- MgZnO2 (#31), external pressure of 10 GPa: PET-MAD-S 1.6 (machine-learned potential) mean atomic volume 11 Å3/atom
- Cr2S3 (R-3), +1.6% uniaxial strain along [0001]: DFT-LDA mean atomic volume 15 Å3/atom
- CdSTe4 (#31): DFT (PBE) mean atomic volume 34 Å3/atom
- Ba2ZrHfO6 (#225): MACE-MPA-0 (machine-learned potential) mean atomic volume 15 Å3/atom
- SbTe4 (#124), (001) biaxial strain, ε = -2.25%: DFT (PBE) mean atomic volume 33 Å3/atom
- NaYbSe2 (#166): r2SCAN meta-GGA mean atomic volume 25 Å3/atom; vs measured: volume = 24.67 Å³/atom (298 K, diffraction)
- Al2PAs (#160), (0001) biaxial strain, ε = +2.4%: DFT (PBEsol) mean atomic volume 22 Å3/atom
- 1T-TaSe2: optB88-vdW mean atomic volume 23 Å3/atom; vs measured: TaSe2 (P63/mmc): volume = 21.75 Å³/atom (diffraction)
- Ta4VN5 (#187): MACE-MPA-0 (machine-learned potential) mean atomic volume 11 Å3/atom
- InAl3N3As (#156), (0001) biaxial strain, ε = +1%: PET-MAD-S 1.6 (machine-learned potential) mean atomic volume 14 Å3/atom
- wurtzite CdTe: WC mean atomic volume 34 Å3/atom; vs measured: CdTe (F-43m): volume = 34.01 Å³/atom (diffraction)
- rock-salt NbN: DFT-LDA mean atomic volume 10 Å3/atom; vs measured: volume = 10.57 Å³/atom (diffraction)
- L10 NiFe (#123), +0.8% strain applied along the [001] axis: DFT (PBE) mean atomic volume 11 Å3/atom; vs measured: unstrained NiFe (P4/mmm): volume = 11.49 Å³/atom (diffraction)
- Ta7WC6Si2 (#8), +0.8% strain applied along the [001] axis: MACE-MPA-0 (machine-learned potential) mean atomic volume 13 Å3/atom
- Mg3ZnO4 (#44), -1% strain applied along the [100] axis: DFT (PBEsol) mean atomic volume 11 Å3/atom
- Si3C (#156), (0001) biaxial strain, ε = +1.6%: DFT (PBEsol) mean atomic volume 15 Å3/atom